DFT results

According to HSEsol, N substituting for O (next to 2 Ta) in Ba2ScTaO6 [Amm2] (1 in 18) has a theoretical widest DOS gap near the Fermi level EF of 1.741 eV, a theoretical E_gap (HOMO-LUMO) of 0.411 eV, a net μ_spin per cell of 0.999 Bohr magnetons and a largest local magnetic moment (spin contribution) of 0.452 Bohr magnetons. In the lab, undoped Ba2ScTaO6 (Fm-3m) shows a band gap of 4.66 eV (powder, diffuse reflectance).
According to PBEsol0, a neutral Si monovacancy (V_Si) in thortveitite-type Y2Si2O7 (33-atom host supercell) (remark: doubtful) has a theoretical widest DOS gap near the Fermi level EF of 3.516 eV.
At the PBE0 level, ordered Hf0.5Ti0.5O2 [C2/m] shows a theoretical widest DOS gap near the Fermi level EF of 5.591 eV and a theoretical E_gap (HOMO-LUMO) of 5.591 eV. Experiment gives Hf0.5Ti0.5O2 (orthorhombic, Pbcn) an optical gap of 3.42 eV (film, as deposited, indirect allowed transition, XPS Hf:Ti 0.48:0.52, optical absorption).
According to LDA, a Bi substitutional on Zn (Bi_Zn) (next to 3 S and 1 Se) in ordered ZnS0.5Se0.5 [R3m] (1 out of 14) has a theoretical widest DOS gap near the Fermi level EF of 1.495 eV and a theoretical E_gap (HOMO-LUMO) of 0.065 eV.
According to r²SCANh, ZnSiN2 [R3m] ((0001) biaxial strain ε∥ = -1.2%, ordered-cell indexing) has a theoretical widest DOS gap near the Fermi level EF of 1.945 eV and a theoretical E_gap (HOMO-LUMO) of 1.945 eV.
According to mBJ, rock-salt MgSe has a theoretical widest DOS gap near the Fermi level EF of 2.773 eV and a theoretical E_gap (HOMO-LUMO) of 2.773 eV. Experiment gives MgSe (zinc blende, F-43m) a band gap of 4.05 eV (300 K).
According to r2SCAN, a neutral O monovacancy (V_O) (site 2 of 8) in ordered Zr0.25Ti0.75O2 [Pm] (24-atom host supercell) has a theoretical widest DOS gap near the Fermi level EF of 2.712 eV and a theoretical E_gap (HOMO-LUMO) of 0.523 eV.
According to HSE06, a Bi substitutional on S (Bi_S) in ordered InTe0.25Se0.5S0.25 [P3m1] (1 out of 4) has a theoretical widest DOS gap near the Fermi level EF of 0.434 eV and a theoretical E_gap (HOMO-LUMO) of 0.000 eV.
At the r2SCAN level, Pb6SiO8 [P63mc] shows a theoretical widest DOS gap near the Fermi level EF of 2.711 eV and a theoretical E_gap (HOMO-LUMO) of 2.711 eV.
According to PBEsol, Se substituting for Cl in rock-salt NaCl [Fm-3m] (1 in 27) has a theoretical widest DOS gap near the Fermi level EF of 3.572 eV and a theoretical E_gap (HOMO-LUMO) of 0.000 eV. In the lab, undoped NaCl (Fm-3m) shows a band gap of 8.8 eV (single crystal, approximate, from Wannier-Mott exciton series limit).
At the LDA level, a sheet of Pt3SSe5 shows a theoretical widest DOS gap near the Fermi level EF of 1.399 eV and a theoretical E_gap (HOMO-LUMO) of 1.399 eV.
According to WC, a neutral F monovacancy (V_F) in FeLi3F6 [P-31m] (30-atom host supercell) has a theoretical widest DOS gap near the Fermi level EF of 1.254 eV and a theoretical E_gap (HOMO-LUMO) of 0.000 eV.